Simulation summary

r2SCAN and r2SCAN+rVV10 run on MgCdSe2 [Pmc21] finished: electronic permittivity = 5.12, ionic permittivity = 2.82, refractive index = 2.26, birefringence = 0.020, reflectance below the gap = 0.150, electronic polarisability = 15.0 Å³ per formula unit
HSE06 run on Ba2BN2F [Pnma] finished: electronic permittivity = 3.48, refractive index = 1.87, birefringence = 0.119, reflectance below the gap = 0.091, electronic polarisability = 12.7 Å³ per formula unit
r2SCAN and r2SCAN+rVV10 run on 3R-ZrCl2 [R3m] finished: electronic permittivity = 8.85, ionic permittivity = 0.41, refractive index = 2.98, birefringence = 1.450, reflectance below the gap = 0.247, electronic polarisability = 11.1 Å³ per formula unit
HSE06 run on Tm2ZnS4 [Pnma] finished: electronic permittivity = 5.23, refractive index = 2.29, birefringence = 0.015, reflectance below the gap = 0.153, electronic polarisability = 22.5 Å³ per formula unit
HSE06 run on AgSbF6 [Ia-3] finished: electronic permittivity = 2.28, refractive index = 1.51, birefringence = 0.000, reflectance below the gap = 0.041, electronic polarisability = 8.18 Å³ per formula unit
r2SCAN and r2SCAN+rVV10 run on Hg2CdS3 [Cc] finished: electronic permittivity = 8.57, ionic permittivity = 8.48, refractive index = 2.93, birefringence = 0.020, reflectance below the gap = 0.241, electronic polarisability = 26.1 Å³ per formula unit
r2SCAN+U and HSE06 run on NiNb2O6 [P321] finished: electronic permittivity = 5.40, refractive index = 2.32, birefringence = 0.155, reflectance below the gap = 0.159, electronic polarisability = 14.1 Å³ per formula unit, highest polar longitudinal frequency = 870 cm-1
HSE06 run on InGaS3 [Cmc21] finished: electronic permittivity = 5.71, refractive index = 2.39, birefringence = 0.283, reflectance below the gap = 0.168, electronic polarisability = 16.2 Å³ per formula unit
r2SCAN+U and HSE06 run on FeTi3Sn2(PO4)6 [P1] finished: electronic permittivity = 3.47, ionic permittivity = 9.16, refractive index = 1.86, birefringence = 0.040, reflectance below the gap = 0.091, electronic polarisability = 50.9 Å³ per formula unit
HSE06 run on Na2NiVF7 [Imma] finished: electronic permittivity = 2.13, refractive index = 1.46, birefringence = 0.020, reflectance below the gap = 0.035, electronic polarisability = 8.98 Å³ per formula unit
r2SCAN and r2SCAN+rVV10 run on CuSc5Te8 [F-43m] finished: electronic permittivity = 9.99, ionic permittivity = 5.97, refractive index = 3.16, birefringence = 0.000, reflectance below the gap = 0.270, electronic polarisability = 75.8 Å³ per formula unit
r2SCAN run on SrZn(SeO3)2 [P21/c] finished: electronic permittivity = 3.05, ionic permittivity = 4.26, refractive index = 1.75, birefringence = 0.028, reflectance below the gap = 0.074, electronic polarisability = 15.2 Å³ per formula unit
r2SCAN run on Y3O4Cl [Cmcm] finished: electronic permittivity = 3.57, ionic permittivity = 13.5, refractive index = 1.89, birefringence = 0.031, reflectance below the gap = 0.095, electronic polarisability = 14.9 Å³ per formula unit
HSE06 run on Cs2S2O8 [P21/c] finished: electronic permittivity = 2.30, refractive index = 1.52, birefringence = 0.079, reflectance below the gap = 0.042, electronic polarisability = 15.9 Å³ per formula unit
HSE06 run on ZnIn2Se4 [P-42m] finished: electronic permittivity = 6.58, refractive index = 2.56, birefringence = 0.013, reflectance below the gap = 0.193, electronic polarisability = 29.1 Å³ per formula unit [experimental value: ZnIn2Se4 (I-4): electronic permittivity = 6.84 (film, nanostructure, transmittance and reflectance)]
HSE06 run on cubic RbNiF3 [Pm-3m] finished: electronic permittivity = 2.42, refractive index = 1.55, birefringence = 0.000, reflectance below the gap = 0.047, electronic polarisability = 5.20 Å³ per formula unit
HSE06 run on KCdB3O6 [C2/c] finished: electronic permittivity = 2.49, refractive index = 1.58, birefringence = 0.111, reflectance below the gap = 0.050, electronic polarisability = 11.3 Å³ per formula unit
HSE06 run on SrCaGe2N4 [I-4] finished: electronic permittivity = 4.99, refractive index = 2.23, birefringence = 0.083, reflectance below the gap = 0.146, electronic polarisability = 15.0 Å³ per formula unit
r2SCAN+U and HSE06 run on AgCrF5 [C2/m] (remark: has imaginary modes) finished: electronic permittivity = 2.82, refractive index = 1.68, birefringence = 0.297, reflectance below the gap = 0.064, electronic polarisability = 8.91 Å³ per formula unit, highest polar longitudinal frequency = 714 cm-1
r2SCAN run on NaGaO2 [R-3m] finished: electronic permittivity = 3.30, ionic permittivity = 6.82, refractive index = 1.82, birefringence = 0.175, reflectance below the gap = 0.084, electronic polarisability = 4.23 Å³ per formula unit
r2SCAN run on pyrochlore Tm2Sn2O7 finished: electronic permittivity = 3.99, ionic permittivity = 15.7, refractive index = 2.00, birefringence = 0.000, reflectance below the gap = 0.111, electronic polarisability = 16.3 Å³ per formula unit
r2SCAN run on RbBO2 [R-3c] finished: electronic permittivity = 2.35, ionic permittivity = 3.36, refractive index = 1.53, birefringence = 0.098, reflectance below the gap = 0.044, electronic polarisability = 4.79 Å³ per formula unit
HSE06 run on AgGeNbO5 [C2/c] finished: electronic permittivity = 4.31, refractive index = 2.08, birefringence = 0.122, reflectance below the gap = 0.122, electronic polarisability = 13.2 Å³ per formula unit
HSE06 run on Mo2SeS3 [P-6m2] finished: electronic permittivity = 11.7, refractive index = 3.42, birefringence = 1.449, reflectance below the gap = 0.300, electronic polarisability = 20.9 Å³ per formula unit
HSE06 run on CuAsF5 [C2/c] finished: electronic permittivity = 2.50, refractive index = 1.58, birefringence = 0.178, reflectance below the gap = 0.051, electronic polarisability = 7.25 Å³ per formula unit
r2SCAN+U+rVV10 and HSE06 run on FeNF2 [C2/m] finished: electronic permittivity = 1.94, ionic permittivity = 1.53, refractive index = 1.39, birefringence = 0.107, reflectance below the gap = 0.027, electronic polarisability = 3.65 Å³ per formula unit
r2SCAN run on InAsO4 [Cmcm] finished: electronic permittivity = 3.42, ionic permittivity = 6.03, refractive index = 1.85, birefringence = 0.012, reflectance below the gap = 0.089, electronic polarisability = 8.38 Å³ per formula unit
r2SCAN run on SrTiV2O8 [C2/m] finished: electronic permittivity = 4.21, ionic permittivity = 17.4, refractive index = 2.05, birefringence = 0.189, reflectance below the gap = 0.119, electronic polarisability = 21.3 Å³ per formula unit
r2SCAN and HSE06 run on La2Cu(SeO3)4 [P21/c] finished: electronic permittivity = 3.27, ionic permittivity = 5.91, refractive index = 1.81, birefringence = 0.098, reflectance below the gap = 0.083, electronic polarisability = 30.8 Å³ per formula unit
HSE06 run on CuMg6ZnO8 [P4/mmm] finished: electronic permittivity = 3.59, refractive index = 1.89, birefringence = 0.052, reflectance below the gap = 0.095, electronic polarisability = 16.5 Å³ per formula unit
HSE06 run on tetragonal YNbO4 finished: electronic permittivity = 4.16, refractive index = 2.04, birefringence = 0.056, reflectance below the gap = 0.117, electronic polarisability = 9.08 Å³ per formula unit
HSE06 run on K2NiF6 [Fm-3m] finished: electronic permittivity = 2.25, refractive index = 1.50, birefringence = 0.000, reflectance below the gap = 0.040, electronic polarisability = 9.10 Å³ per formula unit